DFT results

Crystal & Symmetry & System & Method & Remark & Result & measured \\
\hline
CsRbLa$_{2}$O$_{4}$ & P$\bar{6}$m2 & uniaxial [1$\bar{1}$00] strain of -1% & hybrid DFT (HSE06) & - & theoretical minimum direct band gap 4.453 eV; median optical transition energy 10.51 eV; E$_{strained}$ − E$_{unstrained}$ 1.002 meV per atom; uniaxial stress σ (positive in tension) -1.357 GPa & - \\
Ga5NP4 & Imm2 & on the lattice of Ga5NAs4 & hybrid DFT (HSE06) & - & theoretical minimum direct band gap 0.875 eV & - \\
HP3-silicon disulfide & - & +1.2% [110]/[001] shear strain & DFT-PBEsol & - & theoretical minimum direct band gap 3.002 eV & - \\
Tl$_{4}$AsP$_{3}$S$_{8}$Se$_{8}$ & C2 & - & hybrid DFT (HSE06) & - & theoretical minimum direct band gap 1.803 eV; m$_{h}$* (harmonic average over directions) 0.665 m0 & - \\
cadmium silicon phosphide & I$\bar{4}$2d & - & DFT (r2SCAN) & - & theoretical minimum direct band gap 1.613 eV & smallest direct gap 2.75 eV (chalcopyrite, 300 K, A, B, C transitions unresolved, electroreflectance) \\
C4H5NO3 & P212121 & at 3 GPa & rVV10 & - & theoretical minimum direct band gap 3.923 eV & - \\
Ti2RuNiBi2 & I-42d & on the lattice of Ti2RuNiSb2 & hybrid DFT (HSE06) & - & theoretical minimum direct band gap 0.873 eV & - \\
LiSeO4 & P-1 & - & N12-SX & - & theoretical minimum direct band gap 5.286 eV & - \\
C$_{6}$HBr$_{2}$N$_{3}$O$_{6}$ & C2 & pressure: 3 GPa & HSE06+D3(BJ) & - & theoretical minimum direct band gap 3.378 eV & - \\
GaAl4As4Sb & Imm2 & - & hybrid DFT (HSE06) & - & theoretical minimum direct band gap 1.647 eV & - \\
KMg$_{4}$PAs$_{2}$ & P4/mmm & pressure: 3 GPa & DFT-PBEsol & - & theoretical minimum direct band gap 0.805 eV & - \\
hexagonal La2O3 & P-3m1 & +3.6% shear strain between [11-20] and [1-100] & r2SCANh & - & theoretical minimum direct band gap 5.220 eV; E$_{strained}$ − E$_{unstrained}$ 2.867 meV per atom; shear stress τ 1.601 GPa & La2O3 (C-form, Ia-3): optical gap 5.6 eV (film, onset of strong absorption, UV absorption edge) \\
C$_{6}$H$_{12}$Se$_{2}$ & P$\bar{1}$ & pressure: 1.5 GPa & M08-HX & - & theoretical minimum direct band gap 5.241 eV & - \\
Ga$_{5}$Al$_{2}$As$_{4}$P$_{3}$ & R3m & - & OFR2 & - & theoretical minimum direct band gap 1.223 eV & - \\
Cd$_{3}$Sn$_{3}$S$_{4}$Se$_{2}$ & C2/m & - & PBEsol+D3 & doubtful: the gap is so narrow that the bands may be crossed or inverted & theoretical minimum direct band gap 0.532 eV & - \\
KZnP & P$\bar{6}$m2 & fixed RbZnP cell & r2SCAN0+SOC & - & theoretical minimum direct band gap 2.051 eV & - \\
Rb$_{3}$TaS$_{4}$ & I$\bar{4}$3m & fixed Rb$_{3}$TaSe$_{4}$ cell & hybrid DFT (HSE06) & - & theoretical minimum direct band gap 3.589 eV; m$_{h}$* (harmonic average over directions) 1.831 m0 & - \\
CsRbK$_{4}$Cl$_{6}$ & C2/m & - & hybrid DFT (HSE06) & - & theoretical minimum direct band gap 6.272 eV & - \\
perovskite cadmium titanate & Pnma & uniaxial [001] strain of +1.6% & M08-SO & - & theoretical minimum direct band gap 6.896 eV; median optical transition energy 10.71 eV & unstrained CdTiO3 (Pnma): band gap 2.8 eV (powder, diffuse reflectance) \\
MgZnGa$_{2}$Al$_{2}$O$_{8}$ & Imm2 & -1.5% (001) biaxial strain & hybrid DFT (HSE06) & - & theoretical minimum direct band gap 5.559 eV; median optical transition energy 13.72 eV; E$_{strained}$ − E$_{unstrained}$ 3.771 meV per atom; mean in-plane stress (negative in compression) -4.035 GPa & - \\
HfZrTiS₃Se₃ & Cm & - & HSE06+D3(BJ) & - & theoretical minimum direct band gap 1.057 eV; median optical transition energy 3.692 eV & - \\
Rb$_{2}$ZrI$_{3}$Br$_{3}$ & R$\bar{3}$m & - & DFT (LDA) & - & theoretical minimum direct band gap 1.845 eV & - \\
CdZn$_{7}$S$_{8}$ & P3m1 & - & r2SCAN-L & - & theoretical minimum direct band gap 1.915 eV & - \\
Cd3CaO4 & Cmmm & +0.5% biaxial strain in the (001) plane & WC & doubtful: the gap is so narrow that the bands may be crossed or inverted & theoretical minimum direct band gap 0.142 eV & - \\
Sr3Bi2O8 & R-3m & on the lattice of Sr3V2O8 & evGW0@PBEsol & - & theoretical minimum direct band gap 3.315 eV & - \\
BaSr$_{4}$O$_{5}$ & C2/m & - & mBEEF & - & theoretical minimum direct band gap 3.718 eV & - \\
InGa$_{3}$Se$_{4}$ & R3m & fixed InGa$_{3}$S$_{4}$ cell & HSE06+D3 & - & theoretical minimum direct band gap 2.256 eV & - \\
ZnHfO$_{3}$ & R3c & - & r2SCAN0 & - & theoretical minimum direct band gap 6.655 eV & - \\
Pb$_{4}$SeS$_{3}$ & Cmmm & - & hybrid DFT (HSE06) & - & theoretical minimum direct band gap 0.809 eV & - \\
Zn2Sn2AsP2Sb & P1 & - & hybrid DFT (HSE06) & - & theoretical minimum direct band gap 0.868 eV & - \\
cesium uranyl chloride & C2/m & - & M05 & - & theoretical minimum direct band gap 5.013 eV & - \\
Ga$_{2}$SeS & R3m & - & HSE06@PBE & - & theoretical minimum direct band gap 2.072 eV & - \\